Within PET-OMat-S (machine-learned potential), CaCu5 (P6/mmm) is found to have a volume of 15.1 Å³/atom.
Within DFT (PBEsol), tetragonal scandium orthotantalate (P-4m2) (at 3 GPa) is found to have a volume of 10.2 Å³/atom.
Within DFT (r2SCAN), monoclinic IrTi2HfSi4 (Pm) (-1.2% biaxial strain in the (001) plane) is found to have a volume of 14.8 Å³/atom.
rock-salt TiN (Fm-3m) (+1.5% uniaxial strain along [111]) was studied in PET-OMAD-S (machine-learned potential), where its volume equals 9.3 Å³/atom. Measurements on unstrained TiN (Fm-3m) find a volume of 9.51 Å³/atom (diffraction).
cubic silicon(IV) oxide (Fd-3m) (+2.4% uniaxial strain along [001]) was studied in PET-OMAD-S (machine-learned potential), where its volume equals 17.2 Å³/atom. Experimentally, unstrained SiO2 (Fd-3m) has a volume of 15.04 Å³/atom (diffraction).
rhombohedral diantimony trisulfide (R-3m) was studied in r²SCAN+D3(BJ), where its volume equals 24.2 Å³/atom. Measurements on Sb2S3 (Pnma) find a volume of 24.30 Å³/atom (diffraction).
Within DFT (PBEsol), trigonal In3P2As (P3m1) is found to have a volume of 26.3 Å³/atom.
Within DFT (PBEsol), trigonal MgY2Se4 (P3m1) (at 1.5 GPa) is found to have a volume of 31.0 Å³/atom.
tetragonal NbSi2C3 (I-4m2) (-3% uniaxial strain along [001]) was studied in DFT (r2SCAN), where its volume equals 11.6 Å³/atom.
monoclinic Al4B3P7 (Cm) (+0.5% biaxial strain in the (001) plane) was studied in PET-OMAD-S+D3(BJ) (machine-learned potential), where its volume equals 15.9 Å³/atom.
Within DFT (PBEsol), monoclinic ordered Ge0.5Si2.5N4 (Pm) (+1.5% biaxial strain in the (001) plane) is found to have a volume of 11.0 Å³/atom.
Within PET-MAD-S 1.6 (machine-learned potential), FeB-type HfSi (Pnma) is found to have a volume of 16.9 Å³/atom. Measurements on it find a volume of 16.97 Å³/atom (diffraction).